Zn3Ni4La2Ge3 (space group P6/mmm, #191), +1.2% (0001) biaxial strain | PBEsol | cell length a: 5.344 angstrom | lattice parameter c: 7.870 angstrom | D_calc: 7.905 g cm⁻³ | average nearest-neighbor distance: 2.594 angstrom | shortest bond length from Zn to its first coordination sphere: 2.512 angstrom | d_max from Zn to its first coordination shell: 2.672 angstrom
gamma-SnF2 (space group P4_12_12, #92), +2% (001) biaxial strain | PBEsol | cell length a: 5.152 angstrom | lattice parameter c: 8.103 angstrom | D_calc: 4.840 g cm⁻³ | average nearest-neighbor distance: 2.125 angstrom | shortest bond length from Sn to its first coordination sphere: 2.125 angstrom | d_max from Sn to its first coordination shell: 2.339 angstrom; vs experimental value: unstrained SnF2 (monoclinic, C2/c): density 4.85 g/cm³
ScIn2GaN4 (space group P3m1) | PBE | cell length a: 3.477 angstrom | lattice parameter c: 11.20 angstrom | D_calc: 5.671 g cm⁻³ | average nearest-neighbor distance: 2.076 angstrom | shortest bond length from N to its first coordination sphere: 1.955 angstrom | d_max from N to its first coordination shell: 2.209 angstrom
MnS2 (space group Fd-3m, #227), spin polarization neglected | PBEsol | cell length a: 8.917 angstrom | D_calc: 4.461 g cm⁻³ | average nearest-neighbor distance: 2.252 angstrom; vs experimental value: MnS2 (hauerite (pyrite type), Pa-3): density 3.444 g/cm³ (calculated from lattice constants, X-ray cell)
Au4N3Br2Cl (space group C2, #5), [100] axis strained uniaxially by +1.5% | r²SCAN | cell length a: 11.63 angstrom | b-axis lattice constant: 5.164 angstrom | lattice parameter c: 8.280 angstrom | D_calc: 8.535 g cm⁻³ | average nearest-neighbor distance: 2.159 angstrom | shortest bond length from N to its first coordination sphere: 2.003 angstrom
Mn4SiO7 (space group P6_3, #173) | PBE+U | cell length a: 8.134 angstrom | lattice parameter c: 4.936 angstrom
cubic ZrMgF6, at 5 GPa | PBE | cell length a: 7.902 angstrom | D_calc: 3.089 g cm⁻³ | average nearest-neighbor distance: 1.955 angstrom | shortest bond length from Mg to its first coordination sphere: 1.948 angstrom | d_max from Mg to its first coordination shell: 1.948 angstrom | volume change: -5.613 %
ilmenite (FeTiO3), -1.2% (0001) biaxial strain | PBE | cell length a: 5.023 angstrom | lattice parameter c: 14.26 angstrom | D_calc: 4.851 g cm⁻³ | average nearest-neighbor distance: 1.925 angstrom | shortest bond length from O to its first coordination sphere: 1.894 angstrom | d_max from O to its first coordination shell: 2.151 angstrom; vs experimental value: unstrained FeTiO3 (ilmenite, R-3): a = 5.08, c = 14.13 Å; unstrained FeTiO3 (rhombohedral, R-3): density 4.72 g/cm³ (298 K)
RuNiSi2 (space group P21), -2% biaxial strain in the (001) plane | PBEsol | cell length a: 4.468 angstrom | b-axis lattice constant: 4.510 angstrom | lattice parameter c: 4.650 angstrom | D_calc: 7.653 g cm⁻³ | average nearest-neighbor distance: 2.352 angstrom | shortest bond length from Ni to its first coordination sphere: 2.370 angstrom
ferroelectric TaLiO3 | PBEsol | cell length a: 5.131 angstrom | lattice parameter c: 13.74 angstrom | D_calc: 7.502 g cm⁻³ | average nearest-neighbor distance: 1.936 angstrom | min. NN distance for Ta: 1.910 angstrom; vs experimental value: a = 5.159, c = 13.76 Å (rhombohedral), density 7.451 g/cm³ (trigonal, 293 K)
NiPd2PtSi4 (space group Pm, #6), +0.75% (001) biaxial strain | PBEsol | cell length a: 5.473 angstrom | b-axis lattice constant: 3.502 angstrom | lattice parameter c: 5.880 angstrom | D_calc: 8.530 g cm⁻³ | average nearest-neighbor distance: 2.376 angstrom | shortest bond length from Si to its first coordination sphere: 2.349 angstrom
CrNb2Se4 (space group C2/m, #12), [100] axis strained uniaxially by -1% | PBEsol (remark: doubtful) | cell length a: 13.19 angstrom | b-axis lattice constant: 3.349 angstrom | lattice parameter c: 6.256 angstrom | D_calc: 7.362 g cm⁻³ | average nearest-neighbor distance: 2.474 angstrom | shortest bond length from Nb to its first coordination sphere: 2.550 angstrom; vs experimental value: CrNb2Se4 (C2/m): a = 14.03, b = 3.481, c = 6.28 Å (diffraction, on the paper's own axes)
V7LiO12 (space group C2/m, #12) | PBE+U | cell length a: 10.49 angstrom | b-axis lattice constant: 7.514 angstrom | lattice parameter c: 7.485 angstrom | conventional unit cell angle β: 133.9 degrees
Al3GaN4 (space group P-4m2, #115), at 5 GPa | PBEsol | cell length a: 3.095 angstrom | lattice parameter c: 8.723 angstrom | D_calc: 4.107 g cm⁻³ | average nearest-neighbor distance: 1.886 angstrom | shortest bond length from N to its first coordination sphere: 1.877 angstrom | d_max from N to its first coordination shell: 1.928 angstrom
Se5Te (space group C2, #5), +1.5% (010) biaxial strain | PBE+D3(BJ) | cell length a: 12.87 angstrom | b-axis lattice constant: 4.030 angstrom | lattice parameter c: 7.249 angstrom | D_calc: 5.550 g cm⁻³ | average nearest-neighbor distance: 2.495 angstrom | shortest bond length from Te to its first coordination sphere: 2.675 angstrom
wurtzite InN (space group P63mc), +3% biaxial strain in the (0001) plane | PBEsol | cell length a: 3.638 angstrom | lattice parameter c: 5.564 angstrom | D_calc: 6.710 g cm⁻³ | average nearest-neighbor distance: 2.175 angstrom | shortest bond length from In to its first coordination sphere: 2.175 angstrom | d_max from In to its first coordination shell: 2.186 angstrom; vs experimental value: unstrained InN (P63mc): a = 3.545 Å (300 K), density 6.81 g/cm³ (298 K)
ZrSi3C4 (space group Pm, #6), at 3 GPa | PBEsol | cell length a: 5.494 angstrom | b-axis lattice constant: 2.762 angstrom | lattice parameter c: 7.044 angstrom | D_calc: 3.738 g cm⁻³ | average nearest-neighbor distance: 1.786 angstrom | ⟨d⟩ from the Zr site to its 4 NNs: 2.298 angstrom
PtCo6Mn (space group P4/mmm, #123) | PBEsol (remark: doubtful) | cell length a: 3.529 angstrom | lattice parameter c: 7.055 angstrom | D_calc: 11.41 g cm⁻³ | average nearest-neighbor distance: 2.456 angstrom
beta-FeB (space group Pnma, #62), -1.2% (001) biaxial strain | PBE | cell length a: 5.345 angstrom | b-axis lattice constant: 2.911 angstrom | lattice parameter c: 4.035 angstrom | D_calc: 7.053 g cm⁻³ | average nearest-neighbor distance: 1.951 angstrom | shortest bond length from B to its first coordination sphere: 1.783 angstrom; vs experimental value: FeB (Pnma): a = 5.505 Å (powder XRD, on the paper's own axes); unstrained FeB (Pnma): density 6.71 g/cm³ (X-ray density)
TiNbSi2 (space group Cmmm), +1.2% biaxial strain in the (001) plane | PBEsol | cell length a: 3.578 angstrom | b-axis lattice constant: 4.538 angstrom | lattice parameter c: 7.426 angstrom | D_calc: 5.425 g cm⁻³ | average nearest-neighbor distance: 2.560 angstrom | shortest bond length from Si to its first coordination sphere: 2.542 angstrom
Pt2TiZrSi4 (space group Pm, #6), +1.5% (010) biaxial strain | PBE | cell length a: 5.335 angstrom | b-axis lattice constant: 3.987 angstrom | lattice parameter c: 5.834 angstrom | D_calc: 8.586 g cm⁻³ | average nearest-neighbor distance: 2.570 angstrom | shortest bond length from Pt to its first coordination sphere: 2.516 angstrom
ZnCd2SeTe2 (space group P3m1, #156), +1.5% (0001) biaxial strain | PBEsol | cell length a: 4.459 angstrom | lattice parameter c: 10.67 angstrom | D_calc: 5.641 g cm⁻³ | average nearest-neighbor distance: 2.650 angstrom | shortest bond length from Zn to its first coordination sphere: 2.628 angstrom | d_max from Zn to its first coordination shell: 2.690 angstrom
BiIn2Ni6Sb (space group Pmm2, #25) | r²SCAN | cell length a: 4.197 angstrom | b-axis lattice constant: 5.162 angstrom | lattice parameter c: 7.300 angstrom | D_calc: 9.580 g cm⁻³ | average nearest-neighbor distance: 2.502 angstrom
PtWSe2Te2 (space group P2/m, #10) | rev-vdW-DF2 | cell length a: 5.874 angstrom | b-axis lattice constant: 3.567 angstrom | lattice parameter c: 6.945 angstrom | D_calc: 9.041 g cm⁻³ | average nearest-neighbor distance: 2.613 angstrom | conventional unit cell angle β: 90.67 degrees